According to r2SCAN+rVV10 shifted to the HSE06 gap, BaSiP2 [C2/c, #15] has a theoretical absorption onset energy minus bandgap of 0.77 eV, a lowest photon energy with direct absorption coefficient α_dir ≥ 10 μm⁻¹ of 2.77 eV, an α_direct at λ = 589 nm of 0.73 per μm and an ideal solar cell efficiency η (thickness L = 0.5 μm, direct absorption) of 15.5 %.
At the r2SCAN level, ZrCuAg2 [Pmm2] shows a bulk modulus B of 112 GPa.
At the r2SCAN+rVV10 level, AgHgSeCl [Pbam, #55] shows a ΔE_hull of 14 meV per atom, an atomisation energy per atom of 2.45 eV atom⁻¹, a volumetric mass density of 6.81 g/cm³ and a DFT+SOC formation energy of -0.471 eV atom⁻¹.
According to r2SCAN+U+rVV10, Rb3NaCo2Br8 (rubidium sodium cobalt bromide) [P-3m1, #164] has a volume per atom of 34 Å3/atom.
According to r2SCAN, ScMg2Pt3 intermetallic [P4/mmm, #123] has an elastic stiffness constant C11 of 166 GPa, an elastic stiffness constant C12 of 148 GPa, an elastic stiffness constant C13 of 93.4 GPa, an elastic stiffness constant C33 of 253 GPa, an elastic stiffness constant C44 of 63.4 GPa and an elastic stiffness constant C66 of 86.2 GPa.
According to r2SCAN+rVV10, C10H7Cl2NO [P-1, #2] has a valence-band separation E_v1 − E_v2 of 0.43 eV.
At the r2SCAN level, LaPtGe (lanthanum platinum germanide) [P-6m2, #187] shows an interband contribution to ε_2 at 3 eV of 8.6 and an interband contribution to ε_2 at 5 eV of 7.9.
At the r2SCAN level, CaZrCo4P4 [P4/mmm] shows a Zr local moment of 0.04 μB and a Co local moment of 0.77 μB.
At the r2SCAN+rVV10 level, BiCuTe2 [Pnma] shows a magnitude of the Cu quadrupole coupling constant of 2.76 MHz and a frequency of the uppermost Cu NQR line of 1.43 MHz.
According to r2SCAN+rVV10, Ga3AsSe3 [Cm, #8] has a number of electrons in occupied 4s states per Ga atom of 1.0, a centroid of the occupied Ga 4s PDOS (E_VBM = 0) of -7.61 eV, a number of electrons in occupied 4p states per Ga atom of 1.8, a number of electrons in occupied 4s states per As atom of 1.4, a centroid of the occupied As 4s PDOS (E_VBM = 0) of -11.35 eV and a number of electrons in occupied 4p states per As atom of 3.7.
According to r2SCAN+rVV10, C10H12CoNO7P [P-1, #2] has an electron effective mass at 7° from the a axis of 2.3 m₀ and an electron effective mass m* along a direction tilted 10° from the reciprocal axis b* of 5.7 m₀.
At the r2SCAN level, Pd9GaSn2 intermetallic [I4mm, #107] shows a bulk modulus B of 169 GPa.
According to r2SCAN+U, K3Mn(CO3)(PO4) [P21/m, #11] has a ΔE_f of -2.3 eV atom⁻¹.
According to r2SCAN+rVV10, La4AsSeS2 [P2/m, #10] has an interband contribution to ε_2 at 3 eV of 4.2 and an interband contribution to ε_2 at 5 eV of 5.3.
According to r2SCAN, CrRh2Te4 [C2/m] has a modulus of rigidity of 35.5 GPa, an E of 89.9 GPa, a negative ratio of transverse to axial strain of 0.27, a volumetric mass density of 7.80 g/cm³, a bulk modulus of 60.2 GPa and a universal elastic anisotropy (A_U) of 0.57.
At the r2SCAN+rVV10 level, C14H9MnO7 [P-1, #2] shows an electron effective mass at 2° from the b axis of 9.5 m₀.
According to r2SCAN, Ta2NbW intermetallic [Fm-3m, #225] has a minimum Ta–Nb interatomic distance of 2.82 Å and a minimum Ta–W interatomic distance of 2.82 Å.
At the r2SCAN level, MgNbIr2 intermetallic [I4/mmm, #139] shows an unscreened plasma energy of the conduction electrons of 4.82 eV, a smallest principal value of unscreened ħω_p of 1.84 eV, an energy of the lowest-lying plasmon of 13.88 eV, a fraction of incident sunlight absorbed by an opaque specimen of 42 %, a luminous transmittance of a 10 nm thick film of 14 % and an energy width ΔE of the hyperbolic window of 0.85 eV.
At the HSE06 level, La2TeO6 [P21/c, #14] shows a theoretical smallest direct band-gap energy E_g,dir of 5.49 eV, a theoretical E_g (with SOC) of 5.38 eV and a theoretical lowest direct bandgap including spin-orbit interaction of 5.49 eV. Measurements on La2TeO6 (P212121) find an optical gap of 4.3 eV (roughly, at an unstated temperature, from a diffuse-reflectance Tauc plot, on a powder) and a band gap of 4.3 eV (powder, diffuse reflectance).
At the r2SCAN level, Mn2Fe3Ga3 intermetallic [Pmmm, #47] shows an interband contribution to ε_2 at 3 eV of 12 and an interband contribution to ε_2 at 5 eV of 8.2.
According to GW (G0W0@r2SCAN), AgSbO3 [Fd-3m, #227] has a quasiparticle residue at the top of the valence band of 0.76 and a Z factor at the conduction band edge of 0.83.
At the r2SCAN level, La4Mg intermetallic [I4/mmm, #139] shows a Fermi-level density of states of 0.90 per eV per atom.
At the r2SCAN level, Ti2Ni9Zn intermetallic [P4/mmm, #123] shows a ρλ figure of merit along the worst transport axis of 37.4 ×10⁻¹⁶ Ω m² and a spin polarization of the current of -2 %.
At the r2SCAN level, YNiGa2Al2 intermetallic [Cmcm, #63] shows an ω_p of 4.38 eV, an rms electron group velocity at E_F of 6.15 ×10⁵ m/s, a resistivity–mean free path product (ρλ) of 17.2 ×10⁻¹⁶ Ω m², a minimum plasma energy ħω_p of 3.06 eV, a maximum Drude plasma frequency of 5.07 eV and a product of resistivity and electron mean free path along the most favourable axis of 13.1 ×10⁻¹⁶ Ω m².
According to HSE06, C14H36Cd2Cl8N6 [P-1] has a theoretical smallest direct band-gap energy E_g,dir of 5.11 eV and a theoretical E_g (with SOC) of 4.98 eV.
At the r2SCAN+rVV10 level, C16H12N2S4 [P-1, #2] shows an effective mass of electrons of 3.50 m₀.
At the r2SCAN+U level, CrVO4 [Pmn21] shows a mean Cr Bader volume of 7.5 Å3, a mean V Bader volume of 6.3 Å3 and a mean O Bader volume of 11.5 Å3.
At the r2SCAN level, YRuGa [Pnma] shows a bulk modulus B of 115 GPa.
At the r2SCAN+rVV10 level, MgTeCl6 [C2/m, #12] shows a ΔE_hull of 79 meV per atom, an atomisation energy per atom of 2.78 eV atom⁻¹, a volumetric mass density of 2.97 g/cm³ and a DFT+SOC formation energy of -1.251 eV atom⁻¹.
According to r2SCAN, LiBa3Os2O9 (lithium barium osmium oxide) [P63/mmc, #194] has an Os spin moment magnitude (with SOC) of 0.61 μB and a net μ_spin (SOC) of 2.98 μB per formula unit.
According to r2SCAN, Sr2Pt4ZnSi3 (strontium platinum zinc silicide) [P-4m2, #115] has an interband contribution to ε_2 at 0.5 eV of 87, an interband contribution to ε_2 at 0.75 eV of 56, an interband contribution to ε_2 at 1 eV of 34, an interband contribution to ε_2 at 1.25 eV of 20, an interband contribution to ε_2 at 1.5 eV of 16 and an interband contribution to ε_2 at 2 eV of 12.
According to r2SCAN, MgHfRh2 [Fm-3m] has a volume per atom of 16 Å3/atom.